MgCdZnO3 [P3m1, No. 156], -1% biaxial strain in the (11-20) plane
functional: DFT (PBEsol)
computed lowest direct band-gap energy E_dir: 1.068 eV

Sr2TiSnO6 [Fm-3m, No. 225], +1% biaxial strain in the (110) plane
functional: SCAN
computed lowest direct band-gap energy E_dir: 3.381 eV

MgCuP [Pnma, No. 62], +2% biaxial strain in the (100) plane, other dimensions held
functional: HSE06 hybrid DFT
computed lowest direct band-gap energy E_dir: 1.370 eV

HgPb3STe3 [Pmm2]
functional: DFT (PBE)
computed lowest direct band-gap energy E_dir: 0.421 eV

Al5BN6 [P3m1], at 10 GPa
functional: PBE0@PBE
computed lowest direct band-gap energy E_dir: 6.676 eV

Cs2Na2PBr [P4mm, No. 99]
functional: DFT (PBE)
computed lowest direct band-gap energy E_dir: 0.420 eV

CdZnS2 [R3m, No. 160]
functional: HSE06@PBE
computed lowest direct band-gap energy E_dir: 2.212 eV

AlBP2 [P-6m2, No. 187]
functional: vdW-DF-C09
computed lowest direct band-gap energy E_dir: 0.838 eV

anatase TiO2, -1% biaxial strain in the (001) plane
functional: PBE0
computed lowest direct band-gap energy E_dir: 4.793 eV
experimental value: unstrained TiO2 (anatase, I41/amd): smallest direct gap 3.5 eV

cubic PbTiO3 [Pm-3m]
functional: GW (G0W0 from LDA)
computed lowest direct band-gap energy E_dir: 2.814 eV

ilmenite-type LiAsO3 [R-3, No. 148], -0.8% biaxial strain in the (0001) plane
functional: HSE06@PBE
computed lowest direct band-gap energy E_dir: 5.890 eV

SnGe3Se2Te2 [Pm]
functional: HSE06@PBE
computed lowest direct band-gap energy E_dir: 0.998 eV

NaCl-type NaI, at 1.5 GPa
functional: GLLB-SC
computed lowest direct band-gap energy E_dir: 6.833 eV
experimental value: NaI (Fm-3m) at ambient pressure: band gap 5.8 eV

Mg2CdZnO4 [R3m, No. 160]
functional: PBE0
computed lowest direct band-gap energy E_dir: 3.554 eV

SnGeTe2, sheet
functional: PBE0@PBE
computed lowest direct band-gap energy E_dir: 1.589 eV

Cd2SeTe [R3m, No. 160]
functional: HSE06+D4+SOC
computed lowest direct band-gap energy E_dir: 0.741 eV

MgGeN2 [R-3m, No. 166], -1.6% uniaxial strain along [0001]
functional: PBE+D2
computed lowest direct band-gap energy E_dir: 2.773 eV
experimental value: MgGeN2 (Pna21): band gap 4.28 eV (film, optical transmittance)

WMoTe4 [P-6m2, No. 187]
functional: GW (G0W0 from LDA)
computed lowest direct band-gap energy E_dir: 1.321 eV

double perovskite Sr2AlSbO6
functional: rSCAN
computed lowest direct band-gap energy E_dir: 2.450 eV

In3GaAl2P6 [P3m1, No. 156]
functional: DFT (PBEsol)
computed lowest direct band-gap energy E_dir: 0.804 eV

Cd4SSeTe2 [Pm], at 2 GPa
functional: HSE06@PBE
computed lowest direct band-gap energy E_dir: 1.117 eV

Sb2Se3, atomically thin sheet, -2% biaxial strain in its plane
functional: HSE06 hybrid DFT
computed lowest direct band-gap energy E_dir: 1.379 eV

LuAlO3 [I4/mcm], on the lattice of ScAlO3
functional: SCAN
computed lowest direct band-gap energy E_dir: 4.745 eV

SrAl2TiO6 [P4/mmm, No. 123], on the lattice of SrAl2HfO6
functional: r2SCAN meta-GGA
computed lowest direct band-gap energy E_dir: 1.002 eV

Sc2Cd3Sb4 [P-43m, No. 215], at 1 GPa
functional: HSE06 hybrid DFT
computed lowest direct band-gap energy E_dir: 1.520 eV

Ba2HfPbO6 [P4/mmm, No. 123]
functional: HSE06 hybrid DFT
computed lowest direct band-gap energy E_dir: 2.235 eV

MgZn3S4 [P3m1, No. 156], -3.6% uniaxial strain along [0001], other dimensions held
functional: LDA (VWN)
computed lowest direct band-gap energy E_dir: 2.285 eV
experimental value: Zn0.75Mg0.25S (alloy, P63mc): band gap 3.95 eV (film, 300 K, optical transmission)

SnSi7 [Pm]
functional: HSE06 hybrid DFT
computed lowest direct band-gap energy E_dir: 0.623 eV

cubic GaP
functional: r2SCAN meta-GGA
computed lowest direct band-gap energy E_dir: 2.081 eV
experimental value: smallest direct gap 2.78 eV (E0 end point of the alloy series)

WMoO6 [Imma, No. 74], at 6 GPa
functional: SCAN
computed lowest direct band-gap energy E_dir: 0.490 eV

GeSnSSe [R3m, No. 160]
functional: r2SCAN meta-GGA
computed lowest direct band-gap energy E_dir: 0.179 eV

MgCdSn2O6 [R3], +1.8% shear strain between [11-20] and [0001]
functional: HSE06@PBE
computed lowest direct band-gap energy E_dir: 3.193 eV